Simulation summary

compound  symmetry  system  theory  theoretical band gap [eV]  experimental value
PdZnF6 (palladium zinc fluoride)  #148  -  LDA  1.6  -
GaAl2N2P (11-20) surface  #156  film thickness 5.0 Å  r2SCAN  1.2  -
YNbO4 (yttrium niobium oxide)  #13  (0 1 0) surface plane, film thickness 5.4 Å  r2SCAN  4.4  bulk YNbO4 (monoclinic fergusonite, C2/c): band gap = 4.55 eV (powder, UV-vis diffuse reflectance)
Be4B (beryllium boride)  #129  -  HSE06  0.0  -